DFT (PBE) run on CuRu2 [No. 140] finished: density ρ = 10.92 g/cm^3, average nearest-neighbor distance ⟨dNN⟩ = 2.361 Å, lattice constant a = 6.002 Å, unit-cell edge length c = 4.485 Å, average distance from the Ru site to its 5 nearest neighbors = 2.538 Å
DFT (PBEsol) run on cubic perovskite cesium cadmium fluoride finished: density ρ = 5.641 g/cm^3, average nearest-neighbor distance ⟨dNN⟩ = 2.417 Å, lattice constant a = 4.465 Å, average distance from the Cd site to its 6 nearest neighbors = 2.232 Å; vs observed: density = 5.639 g/cm³ (perovskite (cubic), 298 K, X-ray), a = 4.467 Å (cubic perovskite, 300 K, synchrotron powder x-ray diffraction)
DFT (PBE) run on ordered Ta0.5Nb0.5C [No. 187], P-6m2 ordering, 62% unlike pairs finished: density ρ = 10.67 g/cm^3, average nearest-neighbor distance ⟨dNN⟩ = 2.272 Å, lattice constant a = 6.106 Å, unit-cell edge length c = 5.746 Å
DFT (PBE) run on Co3Zn2 [No. 166], AFM, alternating (11-20) planes finished: density ρ = 8.736 g/cm^3, average nearest-neighbor distance ⟨dNN⟩ = 2.463 Å
DFT (PBEsol) run on HfN3RuV [No. 107] finished: density ρ = 10.24 g/cm^3, average nearest-neighbor distance ⟨dNN⟩ = 2.018 Å, lattice constant a = 3.072 Å, unit-cell edge length c = 12.81 Å, d_avg (V site to first-shell neighbours) = 1.867 Å
DFT (PBEsol) run on cobalt monosilicide [No. 194] finished: density ρ = 6.007 g/cm^3, average nearest-neighbor distance ⟨dNN⟩ = 2.295 Å, lattice constant a = 3.342 Å, unit-cell edge length c = 4.974 Å, minimum nearest-neighbour distance for Co = 2.295 Å; vs observed: CoSi (P213): density = 6.57 g/cm³
DFT (PBE) run on Te2SeO9 [P-3m1] finished: density ρ = 4.857 g/cm^3, minimum first-shell distance around Se = 1.833 Å, distance from selenium to the furthest atom in its first coordination sphere = 1.833 Å
DFT (PBE) run on cubic Laves phase Al2Lu [No. 227] finished: density ρ = 6.536 g/cm^3, average nearest-neighbor distance ⟨dNN⟩ = 2.897 Å, lattice constant a = 7.749 Å, average distance from the Lu site to its 16 nearest neighbors = 3.248 Å; vs observed: density = 6.552 g/cm³ (X-ray density), a = 7.742 Å (powder XRD)
DFT (PBEsol) run on hafnium(IV) nitride [No. 220], (001)-plane biaxial strain: +2.4% finished: density ρ = 9.255 g/cm^3, average nearest-neighbor distance ⟨dNN⟩ = 2.037 Å, minimum first-shell distance around N = 2.036 Å, distance from nitrogen to the furthest atom in its first coordination sphere = 2.062 Å, perpendicular strain ε⊥ along the (001) normal = -4.299 %; vs observed: unstrained Hf3N4 (cubic (c-Hf3N4), I-43d): density = 13.06 g/cm³
DFT (PBEsol) run on Pt2Pd2GeSn [Pmmm] finished: density ρ = 12.49 g/cm^3, average nearest-neighbor distance ⟨dNN⟩ = 2.533 Å, lattice constant a = 3.941 Å, cell parameter along the b axis = 3.980 Å, unit-cell edge length c = 6.733 Å, average distance from the Sn site to its 8 nearest neighbors = 2.704 Å
DFT (PBE) run on hexagonal tungsten(VI) oxide [No. 191] finished: density ρ = 6.317 g/cm^3, average nearest-neighbor distance ⟨dNN⟩ = 1.912 Å, lattice constant a = 7.433 Å, unit-cell edge length c = 3.821 Å, minimum nearest-neighbour distance for W = 1.911 Å; vs observed: a = 7.298, c = 3.899 Å (diffraction); WO3 (P21/c): density = 7.16 g/cm³ (specific gravity)
DFT (PBE) run on rhombohedral BaTiO3 [R3m] finished: density ρ = 5.720 g/cm^3, average nearest-neighbor distance ⟨dNN⟩ = 2.058 Å, lattice constant a = 5.748 Å, unit-cell edge length c = 7.097 Å, minimum nearest-neighbour distance for Ti = 1.872 Å; vs observed: a = 5.655, c = 6.953 Å (diffraction); BaTiO3 (tetragonal, P4mm): density = 6000 kg/m³